Zn₂BaO₃ (Immm) by r2SCAN, of the electrons alone, at long wavelengths -> birefringence 0.008, refractive index 2.090
Ga₃ScN₄ (Cm) by r2SCAN, of the electrons alone, at long wavelengths -> birefringence 0.032, refractive index 2.404
KBaTiNbO6 (R3m) by r2SCAN, of the electrons alone, at long wavelengths -> birefringence 0.104, refractive index 2.260
cubic magnesium phosphide by r2SCAN, of the electrons alone, at long wavelengths -> birefringence 0.000, refractive index 2.531
SnTiAlLaO₆ (R3) by r2SCANh, of the electrons alone, at long wavelengths -> birefringence 0.023, refractive index 2.315
Ti₂BaO₃F₄ (Fmm2) by r2SCANh, of the electrons alone, at long wavelengths -> birefringence 0.324, refractive index 1.828
As₂Te₂Se (R3̄m) by HSE06+D3, of the electrons alone, at long wavelengths -> birefringence 2.562, refractive index 5.204
Na4ZnO3 (Cc) by r2SCAN, of the electrons alone, at long wavelengths -> birefringence 0.078, refractive index 1.748
Ga₂CdHg₃S₂Cl₆ (P1̄) by HSEsol, of the electrons alone, at long wavelengths -> birefringence 0.490, refractive index 2.087
In2Al3As5 (Imm2) by r2SCANh, of the electrons alone, at long wavelengths -> birefringence 0.011, refractive index 3.000
TiGaAcSrO₆ (P2₁/m) by PBE0, of the electrons alone, at long wavelengths -> birefringence 0.013, refractive index 2.107
Al₂MgSiAs₄ (Pc) by r2SCANh, of the electrons alone, at long wavelengths -> birefringence 0.050, refractive index 2.841
NbZrO₃N (Pca2₁) by HSE06, of the electrons alone, at long wavelengths -> birefringence 0.112, refractive index 2.544
vanadium(V) oxide (P4₂/mbc) by r2SCAN+U, of the electrons alone, at long wavelengths -> birefringence 0.229, refractive index 2.156; vs observed: V2O5 (Pmmn): refractive index 2.42
zinc tantalate (R3) by r2SCANh, of the electrons alone, at long wavelengths -> birefringence 0.018, refractive index 2.157
Al₂GaLiO₅ (Ima2) by r2SCAN, of the electrons alone, at long wavelengths -> birefringence 0.020, refractive index 1.737
magnesium tungstate (C2/m) by r2SCANh, of the electrons alone, at long wavelengths -> birefringence 0.074, refractive index 1.813; vs observed: MgWO4 (P2/c): refractive index 2.167 (at 1064 nm, greatest principal value, prisms)
In₅Ta₅O₄CN₂F₂₀ (Cm) by HSE06, of the electrons alone, at long wavelengths -> birefringence 0.206, refractive index 1.625
Zn₄Te₃S (Pmn2₁) by r2SCANh, of the electrons alone, at long wavelengths -> birefringence 0.029, refractive index 2.609
bismuth(III) sulfide (Pnma) by HSE06+D3, of the electrons alone, at long wavelengths -> birefringence 0.425, refractive index 3.490
chalcopyrite BeSiN2 (I-42d) by r2SCAN, of the electrons alone, at long wavelengths -> birefringence 0.009, refractive index 2.070
ZnMg₃Ca₂P₄ (P3̄m1) by r2SCANh, of the electrons alone, at long wavelengths -> birefringence 0.033, refractive index 2.695
Nb₃LaO₆ (P6₃22) by r2SCAN, of the electrons alone, at long wavelengths -> birefringence 1.025, refractive index 2.876
Ti₂PbBaO₆ (R3m) by r2SCANh, of the electrons alone, at long wavelengths -> birefringence 0.142, refractive index 2.368
BaWO3F2 (Pmn21) by HSE06, of the electrons alone, at long wavelengths -> birefringence 0.191, refractive index 1.681
TaCuO₃ (R3̄c) by r2SCANh, of the electrons alone, at long wavelengths -> birefringence 0.045, refractive index 2.582
Sn₃MgGe₄Te₈ (R3m) by r2SCAN, of the electrons alone, at long wavelengths -> birefringence 0.194, refractive index 6.477
NaBa4Sc2B8O18ICl2 (P42nm) by r2SCAN, of the electrons alone, at long wavelengths -> birefringence 0.011, refractive index 1.741
lithium metatitanate (C2/c) by HSE06, of the electrons alone, at long wavelengths -> birefringence 0.224, refractive index 2.097
AgInS2 (R-3m) by r2SCAN, of the electrons alone, at long wavelengths -> birefringence 0.008, refractive index 3.073; vs observed: AgInS2 (chalcopyrite, I-42d): refractive index 2.5
TiGe2O6 (Pnnm) by r2SCAN, of the electrons alone, at long wavelengths -> birefringence 0.193, refractive index 2.222
lithium calcium phosphate (P6₃) by r2SCAN, of the electrons alone, at long wavelengths -> birefringence 0.010, refractive index 1.634